At the HSE level, a free-standing 2D crystal of BN (boron nitride) (P-6m2, No. 187) (5 layers) shows an E_vac − E_CBM of 0.91 eV. Experimentally, BN (cubic, F-43m) has an electron affinity of -0.3 eV.
At the PBE+D3 level, a free-standing 2D crystal of Sb2S3 (antimony sulfide) (Pnma, No. 62) (1 layer) shows an E_vac − E_CBM of 4.53 eV.
At the PBE0@PBE level, a free-standing 2D crystal of WS2 (tungsten disulfide) (P63/mmc, No. 194) (2 layers) shows an E_vac − E_CBM of 3.31 eV. In the lab, WS2 (R3m) shows an electron affinity of 3.62 eV (film, 1 layer, inverse photoemission with UPS).
At the PBE+D3(BJ) level, a free-standing 2D crystal of MoSeS (molybdenum sulfide selenide) (C2/m, No. 12) (2 layers) shows an E_vac − E_CBM of 4.10 eV.
At the LDA level, the (110) chalcopyrite CuBS2 surface (7.1 Å film) shows an E_vac − E_CBM of 4.02 eV.
At the HSE06@PBE level, the (001) surface of stishovite (silica) (P42/mnm, No. 136) (8.1 Å film) shows an E_vac − E_CBM of 3.87 eV. As measured, SiO2 (phase not stated) has an electron affinity of 0.9 eV.
At the optB86b-vdW level, a free-standing 2D crystal of β-indium monoselenide (1 layer) shows an E_vac − E_CBM of 4.54 eV. As measured, InSe (layered, R3m) has an electron affinity of 4.45 eV (few layers).
According to GGA-PBEsol, the (11-20) surface of AgGaO2 (silver gallium oxide) (P3m1, No. 156) (4.7 Å film) has an E_vac − E_CBM of 5.05 eV.
At the MS2 level, the (110) antifluorite sodium selenide surface (4.8 Å film) shows an E_vac − E_CBM of 1.97 eV.
According to LDA, the (11-20) Zn4S3Se surface (P3m1, No. 156) (9.5 Å film) has an E_vac − E_CBM of 3.76 eV.
At the GGA-PBEsol level, the (0001) InGaO3 surface (R-3, No. 148) (14.1 Å film) shows an E_vac − E_CBM of 4.46 eV.
According to rev-vdW-DF2, the (100) Ge2Si surface (Pmn21, No. 31) (7.8 Å film, hydrogen-capped) has an E_vac − E_CBM of 3.44 eV.
At the r²SCAN+D3(BJ) level, a free-standing 2D crystal of In4Ga2TeSe5 (Cm, No. 8) (1 layer) shows an E_vac − E_CBM of 4.22 eV.
According to GGA-PBEsol, the (100) Ga3PAs2 surface (I-4m2, No. 119) (4.0 Å film) has an E_vac − E_CBM of 3.75 eV.
At the PBE+D3(BJ) level, a (11-20) film of MgSnAs2 (about 9 Å thick (on the ordered crystal's own axes), with Bi for the outermost As) shows an E_vac − E_CBM of 4.35 eV.
At the LDA level, the (11-20) surface of MgCdZnO3 (P3m1) (7.9 Å film) shows an E_vac − E_CBM of 4.72 eV.
According to r²SCAN, the (10-10) surface of 4H-SiC (P63mc) (8.0 Å film, hydrogen-capped) has an E_vac − E_CBM of 2.05 eV.
According to HSE06@PBE, the (001) rutile germania surface (5.8 Å film) has an E_vac − E_CBM of 5.62 eV.
At the GGA-PBEsol level, the (010) surface of HfZrO4 (HZO) (P21/m, No. 11) (3.6 Å film) shows an E_vac − E_CBM of 2.44 eV.
According to LDA, a sheet of Ga4TeSe3 (Cm) (2 layers) has an E_vac − E_CBM of 4.25 eV.
At the GGA-PBEsol level, the (110) surface of CaHF (calcium hydride fluoride) (F-43m, No. 216) (9.7 Å film) shows an E_vac − E_CBM of 0.91 eV.
According to r²SCAN+D4, the (10-10) wurtzite gallium nitride surface (8.3 Å film) has an E_vac − E_CBM of 3.89 eV. Measurements on it find an electron affinity of 4.06 eV ((10-10) face, scanning tunnelling spectroscopy in vacuum).
According to HSE03, the (11-20) surface of CdZnO2 (P3m1) (5.1 Å film) has an E_vac − E_CBM of 4.19 eV.
At the HSEsol level, a free-standing 2D crystal of AlBN2 shows an E_vac − E_CBM of 1.69 eV.